Computed values

We ran HSE03 on an ultrathin sheet of HfSSe and found that its CBM depth below vacuum is 4.89 eV.
When B2 CoAl [Pm-3m, no. 221] is calculated with PET-MAD-S 1.6 (machine-learned potential), the average volume per atom is 11.2 Å^3/atom.
We ran vdW-DF2 on ordered W0.5Mo0.5Se0.25Te1.75 [P3m1, no. 156] (remark: doubtful: it includes the strain energy of another functional's geometry) and found that its formation energy per atom is 0.06 eV atom⁻¹.
We ran LDA on HfZrN2 [P-6m2] and found that its formation energy per atom is -2.15 eV atom⁻¹.
We ran PET-OMat-S (machine-learned potential) on Ni3Zn3Ge2 [Pm, no. 6] ((001)-plane biaxial strain: +0.5%) and found that its average volume per atom is 13.1 Å^3/atom.
When a sheet of BN is calculated with r²SCAN, the CBM depth below vacuum is 0.80 eV.
When Mg3Zn3SSe5 [Cm, no. 8] ((001)-plane biaxial strain: +2.25%) is calculated with r²SCAN, the effective mass of electrons is 0.17 m0.
When VTaC2 [R-3m, no. 166] (+0.75% strain applied along the [0001] axis) is calculated with TPSS, the average volume per atom is 10.2 Å^3/atom.
As measured, SrRuO3 (Pnma) at ambient pressure has a saturation moment per atom of 0.32 μB. We ran PBEsol on cubic SrRuO3 (at p = 2.5 GPa) and found that its magnetization M is 0.27 μB/atom.
Experiment gives Nb2O5 (α) an electron mass of 4 m_e (oxygen-deficient, n-type, Seebeck effect). We ran PBE on Nb2O5 [Cmmm, no. 65] (ε = +2% along [001], all other strain components zero) (remark: doubtful) and found that its effective mass of electrons is 0.38 m0.
When In3AlN3Sb [Pmm2, no. 25] (shear strain of +3.6% between the [100] and [001] directions) is calculated with PBEsol, the DOS within ~0.2 eV of EF is 0.161 states/eV per atom, the E_strained − E_unstrained is 3.414 meV per atom and the stress in shear is 1.708 GPa.
We ran PBEsol on MnFe2Pd4Ni5 [P4mm, no. 99] ((110)-plane biaxial strain: -1.2%) and found that its strain component in the direction normal to (110) is 1.016 %.
When TiCoIrAl [P4mm, no. 99] is calculated with PBE, the density ρ is 9.993 g/cm^3, the mean NN distance is 2.573 Å, the a is 2.999 Å, the lattice constant c is 6.021 Å and the avg. NN distance at the Ir site (14 neighbors) is 2.802 Å.
We ran HSE06 on ordered Sc0.5Al0.5N [P3m1, no. 156] ((0001) plane strained biaxially by +3%, remaining dimensions unchanged) and found that its calculated lowest direct band-gap energy E_dir is 4.019 eV.
When PbGeO4 [I41md] is calculated with MACE-MPA-0 (machine-learned potential), the lowest q = 0 optical phonon frequency ν_opt (minus sign if imaginary) is 13.23 1/cm.
We ran HSE06@PBE on an ultrathin sheet of WPCl (in-plane εxx = εyy = +2%) (remark: doubtful) and found that its ionization potential is 6.52 eV.
We ran SevenNet-l3i5 (machine-learned potential) on AuInHf2O6 [P4/mmm, no. 123] and found that its lowest q = 0 optical phonon frequency ν_opt (minus sign if imaginary) is -190.8 1/cm.
We ran WC on BaBiO3 [Pm-3m, no. 221] (remark: doubtful: it includes the strain energy of another functional's geometry) and found that its relative energy vs. the C2/m polymorph is 31.17 meV per atom.
When Ag2BiPO6 [R3] (+2.4% uniaxial strain along [0001]) is calculated with LDA, the ⟨ε⊥⟩ is -0.760 %.
We ran PBEsol on an ultrathin sheet of ordered Sn0.5Si0.5S0.5Se1.5 (in-plane εxx = εyy = +2.4%) and found that its E_strained − E_unstrained is 12.61 meV per atom and its mean in-plane 2D stress (positive = tensile) is 2.213 N/m.
In experiments on AuCuSn2 (P-3m1), a = 4.26, c = 5.269 Å (single crystal, X-ray diffraction). When AuCuSn2 [P-3m1, no. 164] is calculated with PBE, the a is 4.310 Å, the lattice constant c is 5.335 Å, the density ρ is 9.635 g/cm^3, the mean NN distance is 2.719 Å, the minimum first-shell coordination distance d_min of Cu is 2.668 Å and the longest Cu–neighbour distance in the first coordination sphere is 2.770 Å.
We ran PET-OMat-S (machine-learned potential) on ordered Ba0.5Sr0.5Hf0.5Ti0.5O3 [F-43m, no. 216] ((110)-plane biaxial strain: +2.4%) and found that its average volume per atom is 14.0 Å^3/atom.
When a sheet of InGaSSe (+2% uniaxial strain along a shortest lattice vector) is calculated with optB86b-vdW (remark: doubtful), the CBM depth below vacuum is 4.88 eV.
We ran PBEsol on VNbAs2Cl2 [P2/m, no. 10] ((010)-plane biaxial strain: +3%) and found that its a is 6.086 Å, its cell parameter along the b axis is 3.212 Å, its lattice constant c is 6.674 Å, its density ρ is 5.094 g/cm^3, its mean NN distance is 2.465 Å and its minimum first-shell coordination distance d_min of Cl is 2.391 Å.